First-principles data

- Nb2Te (C2/m): r2SCAN+rVV10 shear modulus 49 GPa, Young's modulus 129 GPa
- CrBr2Cl (C2/m): r2SCAN+rVV10 theoretical band gap 2.0 eV
- Y4IrSi3 (yttrium iridium silicide) (Pmm2): r2SCAN density 5.99 g/cm³, energy above competing phases 43 meV/atom, cohesive energy 5.60 eV/atom, states at Fermi level 0.61 per eV per atom
- CdBeGe2N4 (I-4): r2SCAN shear modulus 99 GPa, Young's modulus 251 GPa
- tetragonal zinc orthotitanate: py-sc-fermi, on r2SCAN's energies with HSE06's band edges log10 of the free electrons per cm³ at 300 K 8.5, Fermi level at 300 K, below the conduction-band bottom 0.68 eV, log10 of the dissolved donor atoms per cm³ 20.4
- RuIr2 intermetallic (P-3m1): r2SCAN, with faces that a learned potential relaxed and DFT didn't formation energy of a 5 nm particle, from slabs that a learned potential relaxed and DFT didn't 0.340 eV per atom
- CaCu5-type YFe5(21-31) surface: r2SCAN surface energy 2.1 J/m2
- Pr2N (praseodymium nitride) (R-3m): r2SCAN+rVV10 bulk modulus 60 GPa
- LaRhZn (Pnma): r2SCAN+rVV10 volume 20 Å³/atom
- Mg3Hg12WSe16 (magnesium mercury tungsten selenide) (I-43m): r2SCAN+rVV10 volume 29 Å³/atom
- Ba7In3O2 (barium indium oxide) (Cmmm): r2SCAN (remark: the magnetic order is undecided) largest atomic moment 0.17 μB, magnetisation 0.02 T, size of the spin polarisation at Fermi level 35 %
- barium antimonate (P-31m), gap: HSE06, wavelength: 589, thickness: 500: an independent-particle absorption spectrum (r2SCAN, shifted to HSE06's gap) theoretical height of the onset of absorption above the band gap 0.50 eV, refractive index at 589 nm 1.80, birefringence at 589 nm 0.031
- Mg2Au5Al (Pbam): r2SCAN net magnetic moment 0.0 μB/atom
- In4SnO8 (indium tin oxide) (C2/m): a fit to the RPA's screening (on r2SCAN's bands) inverse range of the screening 1.34 Å⁻¹
- Sc2MnNi3 intermetallic (R-3m): r2SCAN largest atomic moment 3.25 μB, magnetisation 0.47 T, size of the spin polarisation at Fermi level 25 %, lead of parallel spins over the best other order 99 meV per magnetic atom
- LaPt4B (lanthanum platinum boride) (P6/mmm), (10-10) slab: r2SCAN surface energy 1.6 J/m2
- CaAg6Ga2 (P4/mmm), (113) surface: r2SCAN surface energy 0.9 J/m2
- ZrO2 (Pca21), interstitial N: SCAN volume that one added N atom takes up 6.4 Å³, change of the cell's net moment with one N atom added 0.00 μB
- V6FeAl intermetallic (Pm-3): r2SCAN theoretical band gap 0.0 eV
- rutile titanium dioxide (P4_2/mnm): r2SCAN bulk modulus 235 GPa; vs lab value: bulk modulus = 217.1 GPa (rutile, isotropic polycrystalline average)
- perovskite samarium scandate: r2SCAN+rVV10 density 6.43 g/cm³, energy above competing phases -40 meV/atom
- TaO2 (P21/c): r2SCAN volume 12 Å³/atom; vs lab value: TaO2 (I41/a): volume = 11.31 Å³/atom (diffraction)
- Bi15Sc16WO48 (bismuth scandium tungsten oxide) (R3): r2SCAN shear modulus 45 GPa, Young's modulus 118 GPa
- MgPtBi intermetallic (F-43m): r2SCANh volume 22 Å³/atom